DFT results

orthorhombic Mo2Mn2Ni4P3 (Pmmn) | PBE | lattice constant a 3.604 Å | lattice constant b 12.85 Å | lattice constant c 5.693 Å
monoclinic PtPdNi2Si4 (Pm) | PBEsol | lattice constant a 5.346 Å | lattice constant b 3.418 Å | lattice constant c 5.797 Å | density 8.329 g/cm³ | mean distance to the nearest neighbour 2.320 Å | β of the conventional cell 90.05 °
tetragonal NaLaTi2O6 (P4/mmm) | PBEsol | lattice constant a 3.851 Å | lattice constant c 7.793 Å | density 5.082 g/cm³ | mean distance to the nearest neighbour 2.077 Å | shortest distance from Na to its first shell of neighbours 2.723 Å | longest distance from Na to its first shell of neighbours 2.840 Å
FeAsS (P21/c), -3% biaxial strain in the (100) plane | PBE (remark: doubtful) | lattice constant a 5.767 Å | lattice constant b 5.497 Å | lattice constant c 5.584 Å | density 6.553 g/cm³ | mean distance to the nearest neighbour 2.208 Å | shortest distance from S to its first shell of neighbours 2.149 Å; vs lab value: FeAsS (P21/c): a = 5.761, b = 5.684, c = 5.767 Å (single crystal, 298 K, single-crystal X-ray diffraction, on the paper's own axes); unstrained FeAsS (arsenopyrite, P21/c): density = 6.1 g/cm³ (298 K)
monoclinic GeSi2 (Cm), -1% uniaxial strain along [010] | PBEsol | lattice constant a 20.28 Å | lattice constant b 3.856 Å | lattice constant c 6.756 Å | density 3.439 g/cm³ | mean distance to the nearest neighbour 2.366 Å | shortest distance from Ge to its first shell of neighbours 2.373 Å
tetragonal ordered AlP0.5As0.5 (P-4m2) | PBE | lattice constant a 3.972 Å | lattice constant c 5.616 Å | density 2.996 g/cm³ | mean distance to the nearest neighbour 2.418 Å | shortest distance from As to its first shell of neighbours 2.462 Å | longest distance from As to its first shell of neighbours 2.462 Å
rhombohedral TiMo4 (R-3m), at 2 GPa | PBEsol | lattice constant a 2.962 Å | lattice constant c 30.83 Å | density 9.180 g/cm³ | mean distance to the nearest neighbour 2.649 Å | shortest distance from Mo to its first shell of neighbours 2.635 Å | longest distance from Mo to its first shell of neighbours 2.962 Å
trigonal ScGe2SbTe5 (P3m1), +1% biaxial strain in the (0001) plane | rev-vdW-DF2 | lattice constant a 4.258 Å | lattice constant c 16.91 Å | density 5.941 g/cm³ | mean distance to the nearest neighbour 2.940 Å | shortest distance from Ge to its first shell of neighbours 2.916 Å | longest distance from Ge to its first shell of neighbours 3.115 Å
β-NaS (P63/mmc), +3% biaxial strain in the (0001) plane | r2SCAN | lattice constant a 4.576 Å | lattice constant c 10.06 Å | density 2.004 g/cm³ | mean distance to the nearest neighbour 2.541 Å | shortest distance from S to its first shell of neighbours 2.151 Å | longest distance from S to its first shell of neighbours 2.151 Å; vs lab value: unstrained NaS (β, Li2O2 type, P63/mmc): a = 4.494, c = 10.228 Å (X-ray diffraction), density = 2.05 g/cm³
orthorhombic Na2LiTe3 (Cmcm) | PBEsol | lattice constant a 14.08 Å | lattice constant b 8.161 Å | lattice constant c 6.104 Å | density 4.127 g/cm³ | mean distance to the nearest neighbour 3.046 Å
orthorhombic Tl4PbI6 (Pbam) | PBEsol | lattice constant a 9.756 Å | lattice constant b 18.77 Å | lattice constant c 4.536 Å | density 7.143 g/cm³ | mean distance to the nearest neighbour 3.287 Å; vs lab value: a = 9.877, b = 19.117, c = 4.586 Å (diffraction, on the paper's own axes), density = 6.7 g/cm³ (measured density)
monoclinic ordered PdGe0.25Si0.75 (Pm), +1% uniaxial strain along [100] | PBE | lattice constant a 5.745 Å | lattice constant b 3.452 Å | lattice constant c 6.238 Å | density 7.820 g/cm³ | mean distance to the nearest neighbour 2.475 Å | shortest distance from Ge to its first shell of neighbours 2.540 Å
monoclinic AlIn2Ga3N6 (Cm) | PBE | lattice constant a 5.753 Å | lattice constant b 9.969 Å | lattice constant c 5.406 Å | density 5.889 g/cm³ | mean distance to the nearest neighbour 1.968 Å | β of the conventional cell 90.07 °
Al3PAs2 (I-4m2) | PBE | lattice constant a 4.000 Å | lattice constant c 16.94 Å | density 3.208 g/cm³ | mean distance to the nearest neighbour 2.438 Å | shortest distance from As to its first shell of neighbours 2.467 Å | longest distance from As to its first shell of neighbours 2.468 Å
Ta2CN (P3m1), -2% biaxial strain in the (0001) plane | r2SCAN | lattice constant a 3.186 Å | lattice constant c 5.992 Å | density 12.23 g/cm³ | mean distance to the nearest neighbour 2.034 Å | shortest distance from C to its first shell of neighbours 2.040 Å | longest distance from C to its first shell of neighbours 2.061 Å
CsCl-type RbF | PBE | lattice constant a 3.454 Å | density 4.208 g/cm³ | mean distance to the nearest neighbour 2.992 Å | shortest distance from Rb to another atom 2.992 Å; vs lab value: RbF (NaCl structure, Fm-3m): density = 3.8665 g/cm³
monoclinic GaAl4BN6 (Cm), at 6 GPa | PBE | lattice constant a 11.15 Å | lattice constant b 3.034 Å | lattice constant c 7.148 Å | density 3.867 g/cm³ | mean distance to the nearest neighbour 1.781 Å | shortest distance from N to its first shell of neighbours 1.569 Å
rhombohedral AlBN2 (R3m) | PBEsol | lattice constant a 2.847 Å | lattice constant c 14.01 Å | density 3.333 g/cm³ | mean distance to the nearest neighbour 1.642 Å | shortest distance from Al to its first shell of neighbours 1.805 Å | longest distance from Al to its first shell of neighbours 1.881 Å
ZrTiS4 (P-3m1) | PBE+D3(BJ) | lattice constant a 3.512 Å | lattice constant c 11.23 Å | density 3.700 g/cm³ | mean distance to the nearest neighbour 2.488 Å
trigonal RuCo (P3m1), -0.8% uniaxial strain along [0001] | PBEsol | lattice constant a 2.621 Å | lattice constant c 19.98 Å | density 11.17 g/cm³ | mean distance to the nearest neighbour 2.477 Å | shortest distance from Co to its first shell of neighbours 2.405 Å | longest distance from Co to its first shell of neighbours 2.621 Å
orthorhombic AuAg2In2 (Aea2), at 2 GPa | r2SCAN | lattice constant a 7.437 Å | lattice constant b 5.776 Å | lattice constant c 9.684 Å | density 10.26 g/cm³ | mean distance to the nearest neighbour 2.762 Å | shortest distance from Ag to its first shell of neighbours 2.755 Å
orthorhombic Ti2SnO6 (C222) | PBE | lattice constant a 5.787 Å | lattice constant b 10.32 Å | lattice constant c 6.448 Å | density 2.677 g/cm³ | mean distance to the nearest neighbour 1.832 Å
hexagonal Cr3Co3Ir2 (P-6m2), -0.8% biaxial strain in the (0001) plane | LDA | lattice constant a 5.035 Å | lattice constant c 4.034 Å | density 13.45 g/cm³ | mean distance to the nearest neighbour 2.454 Å | shortest distance from Co to its first shell of neighbours 2.455 Å | longest distance from Co to its first shell of neighbours 2.580 Å
brookite TiO2 (Pbca) | PBE | lattice constant a 5.168 Å | lattice constant b 9.260 Å | lattice constant c 5.505 Å | density 4.027 g/cm³ | mean distance to the nearest neighbour 1.883 Å | shortest distance from Ti to its first shell of neighbours 1.860 Å; vs lab value: a = 5.138 Å (single crystal, 298 K, single-crystal X-ray diffraction, on the paper's own axes), density = 4.17 g/cm³ (brookite, theoretical density)